Computed values

## zirconium molybdate (ZrMo₂O₈) in #164
r²SCAN+D3(BJ) results
remark: doubtful
lattice constant c: 5.801 Å

## BaAu₂Al₃ in #191
r2SCAN meta-GGA results
density ρ: 7.995 g/cm^3
average nearest-neighbour interatomic distance: 2.835 Å
a-axis lattice constant: 5.863 Å
lattice constant c: 4.271 Å
average distance from the Au site to its 6 nearest neighbors: 2.725 Å

## SrCa₂SSe₂ in #71, -1.2% biaxial strain parallel to (001)
PET-MAD-S 1.6 (machine-learned potential) results
remark: without LO-TO splitting
highest phonon wavenumber at q = 0 (without LO–TO splitting): 236 1/cm

## ordered Cd₀.₂Hg₀.₈Se in #82
MACE-MPA-0 (machine-learned potential) results
average volume per atom: 31.0 Å3/atom

## TaNi₂ in #65, in the TaRh₂ lattice
PET-OMat-S (machine-learned potential) results
min. optical phonon freq. at Γ (imag. as negative): 58.27 1/cm

## NaCl-type gallium nitride, +2% [001] uniaxial strain
GGA-PBEsol results
remark: doubtful: two programs disagree under PBEsol
Tr(κ_L)/3 at 300 K: 7.174 W/m·K
c-axis κ_lat at 300 K: 6.946 W/m·K
Tr(κ_L)/3 at 300 K with zero isotopic mass variance: 7.206 W/m·K
experimental value: unstrained GaN (P63mc): thermal conductivity 200 W/(m K) (along c); unstrained GaN (phase not stated): thermal conductivity 2.1 W/(cm K) (298 K, high-quality single crystal)

## Li₂CuSb in #216
GGA-PBEsol results
bulk elastic modulus: 59 GPa

## ilmenite-type magnesium metagermanate, +3% biaxial strain parallel to (101̄0)
HSE06 hybrid DFT results
calculated lowest direct band-gap energy E_dir: 5.611 eV
ΔE vs. the undeformed cell: 18.35 meV per atom
half-trace of the in-plane stress tensor (compression negative): 9.633 GPa
experimental value: unstrained MgGeO3 (Pbca): optical gap 5.68 eV (polycrystal, 295 K, diffuse reflectance)

## VTa₂NbC₄ in #65
GGA-PBEsol results
Debye temperature Θ_D from the average sound velocity: 680.8 K

## Lu₃AuO₆ in #2
HSE12 results
bulk elastic modulus: 168 GPa

## Co₂Ga₃ in #164
r2SCAN meta-GGA results
min. optical phonon freq. at Γ (imag. as negative): 137.4 1/cm

## MoV₂B₆ in #191
rMGGAC results
remark: doubtful: the run may have ended in a false, metastable or unconverged electronic or spin state
average DOS within approximately ±0.2 eV of the Fermi level: 0.505 states/eV per atom

## Sr₂ScSbO₆ in #87
GGA-PBEsol results
min. optical phonon freq. at Γ (imag. as negative): -56.78 1/cm
mean electronic dielectric constant ε_∞: 4.282
polarization-averaged long-wavelength refractive index: 2.069
refractive index difference n_e − n_o: 0.026

## Zr₂CuGe in #123, in the Ti₂CuGe lattice
HSE06 hybrid DFT results
min. optical phonon freq. at Γ (imag. as negative): 113.2 1/cm

## scandium monoselenide (ScSe) in #187
HSE06 hybrid DFT results
remark: doubtful: it includes the strain energy of another functional's geometry
formation energy per atom: -1.68 eV per atom

## ordered Ti₀.₂₅Hf₀.₂₅Zr₀.₅ in #65
HSE06 hybrid DFT results
average DOS within approximately ±0.2 eV of the Fermi level: 1.123 states/eV per atom
avg. Fermi velocity v_F: 4.831 10⁵ m/s

## yttrium(III) sulfide (Y₂S₃) in #70
HSE06 hybrid DFT results
remark: without LO-TO splitting
highest phonon wavenumber at q = 0 (without LO–TO splitting): 329 1/cm

## ordered Sc₀.₂₅Ga₀.₅Al₀.₂₅N in #111, (100) in-plane biaxial strain of -2.4%, no out-of-plane cell relaxation
HSE06 hybrid DFT results
calculated lowest direct band-gap energy E_dir: 4.477 eV

## MnWB₄ in #71
HSE06 hybrid DFT results
average volume per atom: 8.7 Å3/atom

## Al₅Ge₃ in #1
HISS+SOC results
remark: doubtful: it relaxed to a cell whose proportions differ from the given one's by over 8%
average DOS within approximately ±0.2 eV of the Fermi level: 0.149 states/eV per atom

## ordered LiBa₀.₅Ca₀.₅As in #164
MACE-MPA-0 (machine-learned potential) results
stiffness matrix element C44: 28.77 GPa
ν (Hill average): 0.231
speed of sound (longitudinal, polycrystalline): 4.395 km/s
transverse sound velocity v_t of the polycrystalline aggregate: 2.599 km/s
Debye temperature Θ_D from the average sound velocity: 298.6 K

## CsCaCO₃F in #187, in the CsSrCO₃F lattice
r2SCAN meta-GGA results
average nearest-neighbour interatomic distance: 1.880 Å
average distance from the Ca site to its 8 nearest neighbors: 2.639 Å

## TiCoGe in #187
GGA-PBEsol results
net magnetic moment μ: 0.09 μ_B/atom

## MoTi₂Al in #225, in the MoMn₂Al lattice
MS2 results
calculated VBM–CBM gap: 0.00 eV

## MnFe₂Pd₃ in #123
MS1 results
remark: not the ground state
average DOS within approximately ±0.2 eV of the Fermi level: 0.575 states/eV per atom
spin polarization around the Fermi energy: -51.68 %
maximum local spin moment: 3.952 Bohr magnetons

## BaP₃ in #12
DFT-LDA results
calculated lowest direct band-gap energy E_dir: 0.675 eV

## SrCaNI in R-3m
DFT-LDA results
Hill-averaged shear modulus G_H: 35.38 GPa
Hill Young's modulus E_H: 88.18 GPa
stiffness matrix element C11: 113.4 GPa
stiffness matrix element C12: 37.32 GPa
stiffness matrix element C13: 29.29 GPa

## YHBrI in #186, at 1 GPa
r²SCAN+D3(BJ) results
remark: without LO-TO splitting
highest phonon wavenumber at q = 0 (without LO–TO splitting): 1040 1/cm

## monoclinic strontium aluminate
GAM results
average volume per atom: 14.2 Å3/atom
experimental value: volume 13.71 Å³/atom (diffraction)

## arsenic(III) sulfide (As₂S₃) in #62
r²SCAN+D3(BJ) results
density ρ: 3.734 g/cm^3
average nearest-neighbour interatomic distance: 2.279 Å
a-axis lattice constant: 11.18 Å
cell parameter along the b axis: 3.533 Å
lattice constant c: 11.08 Å
mean first-shell distance at the As site: 2.443 Å
experimental value: As2S3 (orpiment, P21/c): density 3.48 g/cm³

## LaAuZn₂Ge in #42
GGA-PBEsol results
average volume per atom: 19.6 Å3/atom

## TaW₂Mo₅ in #139
LDA (VWN) results
calculated VBM–CBM gap: 0.00 eV